LiZn2GaSe4 (space group I-42m) by DFT-r2SCAN → average volume per atom 22.9 Å^3/atom
thorium orthosilicate (space group P21/c), (011)-oriented surface by DFT-r2SCAN → ionization potential (IP) 7.22 eV
BiInTeO6 (space group P312) by G0W0 with spin-orbit coupling → calculated band gap 3.29 eV
Pd3AgBi (space group P21/m) by r2SCAN+rVV10 → density ρ 12.41 g/cm³, energy relative to the most stable decomposition products 22 meV atom⁻¹, cohesive energy 4.00 eV per atom, DOS(EF) 0.42 per eV per atom
Bi3SbTe6 (space group R3m) by r2SCAN with independent particles and HSE06's gap → variation of the optical absorption onset with polarisation 0.03 eV, IPA optical dielectric constant 22.39, maximum theoretical power conversion efficiency (PCE) of a solar absorber layer 500 nm thick 27.5 %, linear absorption coefficient at a wavelength of 589 nm 67.11 per μm
HfTiN2 (space group P4/mmm) by r2SCAN+rVV10 → formation energy -1.97 eV per atom
NaInTe2 (space group I-42d) by r2SCAN+rVV10 → average volume per atom 37.2 Å^3/atom [observed: NaInTe2 (I4/mcm): volume 31.53 Å³/atom (diffraction)]
lithium calcium orthosilicate (space group I-42m) by DFT-HSE06 → calculated direct gap Eg^dir 7.79 eV
Ni2TaAl (space group Fm-3m) by r2SCAN+rVV10 → average volume per atom 12.9 Å^3/atom
Rh3Pb2S2 (space group C2/m) by r2SCAN+rVV10 → total magnetic moment per atom 0.00 μB per atom
Nb3Pd (space group Cmmm), (010)-oriented surface by DFT-PBEsol → WF 4.43 eV
CuRh2Se4 (space group Fd-3m) by r2SCAN, from the Fermi surface → average unscreened plasma frequency 1.91 eV
Sc3Zr3N4 (space group C2/m) by DFT-r2SCAN → average volume per atom 14.3 Å^3/atom
PaCu2In (space group Fm-3m) by DFT-PBEsol → resistivity of a square wire of width 8 nm at 300 K 24.8 micro-ohm cm
Y6Pt2C (space group C2/m), temperature: 300 by Boltzmann equation in PET-OMat, on a structure that the potential relaxed and DFT didn't (remark: without scattering by electrons or spins; metallic, and in good metals electrons carry most of the heat; the lattice part leaves out scattering by electrons, so may be too high) → average lattice thermal conductivity at 300 K from the Boltzmann transport equation with a machine-learned potential 1.48 W m-1 K-1, MLIP-BTE lattice thermal conductivity κL in the best-conducting direction at 300 K 1.80 W m-1 K-1, lattice contribution to the thermal conductivity at 300 K, minimized over direction (Boltzmann equation, ML interatomic potential) 1.24 W m-1 K-1, lattice thermal conductivity anisotropy ratio κ_max/κ_min at 300 K (BTE, machine-learned potential) 1.44, direction-averaged LTC in the isotopically pure limit at 300 K (MLP-based phonon BTE) 1.48 W m-1 K-1, 300 K lattice thermal conductivity (LTC) along a from the Peierls–Boltzmann equation using a machine-learned potential 1.40 W m-1 K-1
RbNa3Ag8 (space group P3m1) by DFT-r2SCAN → average volume per atom 22.1 Å^3/atom
Cd2Sn3O8 (space group P4332) by r2SCAN, without spin-orbit coupling, at 300 K → conduction-band density of states effective mass 0.25 m_0, hole DOS mass 12.56 m_0
Cu2HgSiS4 (space group I-42m) by r2SCAN+rVV10 → total magnetic moment per atom 0.00 μB per atom
Sr7Sn3O2 (space group Cmmm) by DFT-r2SCAN → formation energy -1.45 eV per atom
SrBiO3 (space group P21/c), (100)-oriented surface by r2SCAN+rVV10 → γ_surf 0.87 J m-2
CdTi3N2 (space group P63/mmc), (10-10) surface by DFT-r2SCAN → γ_surf 1.75 J m-2
SiTeS (space group P-1), temperature: 600, bands: hse06, carriers: holes, doping: 19 by r2SCAN's bands fitted to HSE06's (with spin-orbit coupling) → input bandgap (HSE06+SOC) 2.22 eV
Cu2ZnSiTe4 (space group Pmn21) by HSE06+D3 → formation energy -0.23 eV per atom
NbMo4 (space group C2/m), (010) surface by DFT-r2SCAN → γ_surf 2.92 J m-2
Mg2FeAlPO3 (space group P4/nmm) by DFT-r2SCAN → formation energy -2.08 eV per atom
Sb8Te9 (space group R-3m) by HSE06+D3 → formation energy -0.11 eV per atom
fergusonite yttrium orthoniobate (space group C2/c) by DFT-r2SCAN (remark: with a line 73% as strong at 131 cm⁻¹) → dominant Raman peak position (120–400 cm⁻¹ window) 325 cm^-1
Rb2CdSnS4 (space group I-42m), gap: own, wavelength: 589, thickness: 500 by r2SCAN with independent particles and HSEsol's gap → variation of the optical absorption onset with polarisation 0.55 eV, linear absorption coefficient at a wavelength of 589 nm 0.00 per μm, maximum theoretical power conversion efficiency (PCE) of a solar absorber layer 500 nm thick 2.3 %, IPA optical dielectric constant 4.62, reciprocal dispersive power 15.5
CaZnAl3 (space group I4mm) by phonons alone in r2SCAN, at 300 K → r2SCAN electron mean free path at 300 K, including any spin-orbit correction 21.4 nm, intrinsic (phonon-limited) resistivity ρe-ph at T = 300 K (r²SCAN plus SOC correction, if any) 10.60 micro-ohm cm
Hf3InC2 MAX phase, (10-10)-oriented surface by DFT-r2SCAN → γ_surf 2.04 J m-2
CCoTS (space group I-42m) by DFT-r2SCAN (remark: without scattering by spins) → r2SCAN-BTE κl ∥ a at 300 K 10.52 W m-1 K-1, phonon thermal conductivity along b at 300 K from r²SCAN Boltzmann transport calculations 10.52 W m-1 K-1, lattice thermal conductivity along [001] at 300 K obtained by solving the BTE with r2SCAN force constants 9.61 W m-1 K-1, average LTC at 300 K excluding isotope scattering, from r2SCAN Boltzmann transport calculations 10.35 W m-1 K-1, lattice contribution to the thermal conductivity at 300 K, maximized over direction (Boltzmann equation, r2SCAN functional) 10.52 W m-1 K-1 [observed: thermal conductivity 4.2 W/(m K) (polycrystal, 97% dense, 298 K, laser flash with Dulong-Petit heat capacity)]
Ca2Pd2Bi (space group Fdd2), (151) surface by DFT-r2SCAN → γ_surf 0.71 J m-2